Simulation summary

Compound; Space group; System; experimental value; Theory; Result
SnPbHgO2Cl2; Cm; -; -; DFT (r2SCAN); "calculated density 6.791 g/cm3; mean distance to the closest neighbouring atom 2.395 angstrom; unit-cell parameter a 11.90 angstrom; b-axis length 3.863 angstrom; c 8.154 angstrom; conventional unit cell angle β 124.8 °"
trigonal SrTiV2O8; P-3m1; -; -; hybrid DFT (HSE06); "calculated density 3.467 g/cm3; mean distance to the closest neighbouring atom 1.782 angstrom; unit-cell parameter a 5.485 angstrom; c 6.717 angstrom; mean bond length between the Ti site and its 6 nearest neighbours 1.934 angstrom"
SrHg2Si2; I4/mmm; -; -; DFT (r2SCAN); "calculated density 7.772 g/cm3; mean distance to the closest neighbouring atom 2.849 angstrom; unit-cell parameter a 4.541 angstrom; c 11.29 angstrom; mean bond length between the Si site and its 8 nearest neighbours 2.949 angstrom"
tetragonal Ta2AgPt5; P4/mmm; -; -; DFT (r2SCAN); "calculated density 19.09 g/cm3; mean distance to the closest neighbouring atom 2.807 angstrom; unit-cell parameter a 3.976 angstrom; c 7.953 angstrom; mean bond length between the Pt site and its 12 nearest neighbours 2.812 angstrom"
RbSnInBr6; P312; -; -; DFT (PBEsol); "calculated density 3.842 g/cm3; mean distance to the closest neighbouring atom 2.802 angstrom; unit-cell parameter a 7.367 angstrom; c 7.341 angstrom; average distance from Br to its 2 nearest neighbors 2.825 angstrom"
tetragonal YPt3Ga4; P4/mmm; -; -; DFT (r2SCAN); "calculated density 10.90 g/cm3; mean distance to the closest neighbouring atom 2.620 angstrom; unit-cell parameter a 4.045 angstrom; c 8.871 angstrom; mean first-shell distance at the Pt site 2.562 angstrom"
CaCl2-type RuO2; -; -; RuO2 (P42/mnm): density = 7.05 g/cm³; DFT (r2SCAN); "calculated density 7.088 g/cm3; mean distance to the closest neighbouring atom 1.934 angstrom; unit-cell parameter a 4.479 angstrom; b-axis length 4.481 angstrom; c 3.107 angstrom; mean first-shell distance at the O site 1.934 angstrom"
Co2Ag3; R-3m; -; -; DFT (r2SCAN); "calculated density 9.787 g/cm3; mean distance to the closest neighbouring atom 2.733 angstrom; unit-cell parameter a 2.733 angstrom; c 34.73 angstrom; mean bond length between the Co site and its 12 nearest neighbours 2.747 angstrom"
tetragonal Sb4AlP4As; I-4m2; -; -; DFT (r2SCAN); "calculated density 4.414 g/cm3; mean distance to the closest neighbouring atom 2.572 angstrom; unit-cell parameter a 3.876 angstrom; c 35.70 angstrom; mean bond length between the Sb site and its 4 nearest neighbours 2.711 angstrom"
monoclinic CsTl2InBr4; P2/m; -; -; DFT (r2SCAN); "calculated density 5.083 g/cm3; mean distance to the closest neighbouring atom 3.364 angstrom; unit-cell parameter a 8.357 angstrom; b-axis length 4.831 angstrom; c 8.375 angstrom; conventional unit cell angle β 109.4 °"
rhombohedral NaTlO; R-3m; -; -; HSE06+D3; "calculated density 7.269 g/cm3; mean distance to the closest neighbouring atom 2.372 angstrom; unit-cell parameter a 3.675 angstrom; c 28.52 angstrom; mean bond length between the Na site and its 4 nearest neighbours 2.308 angstrom"
monoclinic K2HgBr2Cl2; C2/m; -; -; DFT (r2SCAN); "calculated density 3.811 g/cm3; mean distance to the closest neighbouring atom 2.847 angstrom; unit-cell parameter a 14.96 angstrom; b-axis length 4.297 angstrom; c 8.028 angstrom; conventional unit cell angle β 120.6 °"
GaAlBSb3; Imm2; -; -; hybrid DFT (HSE06); "calculated density 5.213 g/cm3; mean distance to the closest neighbouring atom 2.499 angstrom; unit-cell parameter a 4.094 angstrom; b-axis length 4.109 angstrom; c 17.90 angstrom; mean bond length between the Sb site and its 4 nearest neighbours 2.540 angstrom"
W6ZnSi; Pm-3; -; -; DFT (r2SCAN); "calculated density 16.57 g/cm3; mean distance to the closest neighbouring atom 2.532 angstrom; unit-cell parameter a 4.931 angstrom; mean bond length between the Zn site and its 12 nearest neighbours 2.759 angstrom"
triclinic VWMo2S6Se2; P1; -; -; r2SCAN+D3(BJ); "calculated density 5.914 g/cm3; mean distance to the closest neighbouring atom 2.386 angstrom; unit-cell parameter a 6.365 angstrom; b-axis length 6.428 angstrom; c 6.428 angstrom; average distance from W to its 6 nearest neighbors 2.430 angstrom"
orthorhombic Ga4PAs2Bi; Amm2; -; -; DFT (r2SCAN); "calculated density 5.722 g/cm3; mean distance to the closest neighbouring atom 2.447 angstrom; unit-cell parameter a 4.084 angstrom; b-axis length 8.200 angstrom; c 11.59 angstrom; mean bond length between the Bi site and its 4 nearest neighbours 2.628 angstrom"
cubic MgHfIrIn; F-43m; -; -; DFT (r2SCAN); "calculated density 11.97 g/cm3; mean distance to the closest neighbouring atom 2.843 angstrom; unit-cell parameter a 6.565 angstrom; mean bond length between the In site and its 8 nearest neighbours 2.843 angstrom"
Nb3ZrS5Te3; P3m1; -; -; r2SCAN+D3(BJ); "calculated density 5.562 g/cm3; mean distance to the closest neighbouring atom 2.579 angstrom; unit-cell parameter a 3.542 angstrom; c 25.08 angstrom; mean first-shell distance at the Nb site 2.491 angstrom"
Mg2Zn2STe3; Pm; -; -; DFT (r2SCAN); "calculated density 4.334 g/cm3; mean distance to the closest neighbouring atom 2.566 angstrom; unit-cell parameter a 7.422 angstrom; b-axis length 4.307 angstrom; c 7.530 angstrom; conventional unit cell angle β 109.0 °"
orthorhombic Zr4AuCu; Cmmm; -; -; DFT (r2SCAN); "calculated density 8.510 g/cm3; mean distance to the closest neighbouring atom 2.930 angstrom; unit-cell parameter a 4.600 angstrom; b-axis length 11.54 angstrom; c 4.599 angstrom; mean bond length between the Au site and its 12 nearest neighbours 3.038 angstrom"
MgCdZn2Se4; R3m; -; -; DFT (r2SCAN); "calculated density 4.823 g/cm3; mean distance to the closest neighbouring atom 2.495 angstrom; unit-cell parameter a 4.130 angstrom; c 40.79 angstrom; mean bond length between the Se site and its 4 nearest neighbours 2.538 angstrom"
Cu3Au-type MnNi3; -; -0.8% biaxial strain in the (001) plane; -; DFT (r2SCAN); "calculated density 8.652 g/cm3; mean distance to the closest neighbouring atom 2.489 angstrom; shortest Ni–X distance (X in the first shell) 2.489 angstrom; maximum first-shell Ni–neighbour separation r_max 2.510 angstrom; strain component in the direction normal to (001) 0.880 %"
hexagonal CsLaS2; P6_3/mmc; -; -; DFT (PBEsol); "calculated density 4.441 g/cm3; mean distance to the closest neighbouring atom 3.039 angstrom; unit-cell parameter a 4.281 angstrom; c 15.83 angstrom; mean bond length between the La site and its 6 nearest neighbours 2.889 angstrom"
Y3Zn2CdIn6; C2/m; -; -; DFT (r2SCAN); "calculated density 7.243 g/cm3; mean distance to the closest neighbouring atom 3.151 angstrom; unit-cell parameter a 11.05 angstrom; b-axis length 6.392 angstrom; c 7.781 angstrom; conventional unit cell angle β 90.01 °"
monoclinic KRbBi2S4; C2; -; -; hybrid DFT (HSE06); "calculated density 4.261 g/cm3; mean distance to the closest neighbouring atom 2.724 angstrom; unit-cell parameter a 8.972 angstrom; b-axis length 9.549 angstrom; c 7.175 angstrom; conventional unit cell angle β 121.7 °"
tetragonal La3Zn2Ge; P4/mmm; -; -; DFT (r2SCAN); "calculated density 6.471 g/cm3; mean distance to the closest neighbouring atom 3.218 angstrom; unit-cell parameter a 3.737 angstrom; c 11.40 angstrom; mean bond length between the Ge site and its 8 nearest neighbours 3.243 angstrom"
tetragonal CoAg5; P4/mmm; -; -; DFT (r2SCAN); "calculated density 10.14 g/cm3; mean distance to the closest neighbouring atom 2.784 angstrom; unit-cell parameter a 2.831 angstrom; c 12.23 angstrom; mean bond length between the Ag site and its 12 nearest neighbours 2.865 angstrom"
cubic Ca2ScTaO6; Fm-3m; -; -; DFT (r2SCAN); "calculated density 5.206 g/cm3; mean distance to the closest neighbouring atom 2.143 angstrom; unit-cell parameter a 8.005 angstrom; average distance from Ca to its 12 nearest neighbors 2.831 angstrom"
orthorhombic RbPbBr3; Pnma; -; a = 9.354, b = 4.591, c = 16.372 Å (on the paper's own axes); DFT (r2SCAN); "calculated density 4.904 g/cm3; mean distance to the closest neighbouring atom 3.088 angstrom; unit-cell parameter a 9.538 angstrom; b-axis length 4.590 angstrom; c 16.47 angstrom; average distance from Rb to its 9 nearest neighbors 3.655 angstrom"
trigonal NiCu3Ag2; P-3m1; -; -; DFT (r2SCAN); "calculated density 9.641 g/cm3; mean distance to the closest neighbouring atom 2.578 angstrom; unit-cell parameter a 2.691 angstrom; c 12.77 angstrom; mean bond length between the Ag site and its 12 nearest neighbours 2.707 angstrom"
trigonal B6PAs3Sb2; P3m1; -; -; DFT (r2SCAN); "calculated density 5.284 g/cm3; mean distance to the closest neighbouring atom 2.079 angstrom; unit-cell parameter a 3.451 angstrom; c 17.19 angstrom; mean bond length between the B site and its 4 nearest neighbours 2.127 angstrom"
hexagonal MoNi3; P6_3/mmc; -; -; DFT (r2SCAN); "calculated density 9.751 g/cm3; mean distance to the closest neighbouring atom 2.512 angstrom; unit-cell parameter a 5.028 angstrom; c 4.232 angstrom; mean bond length between the Ni site and its 12 nearest neighbours 2.540 angstrom"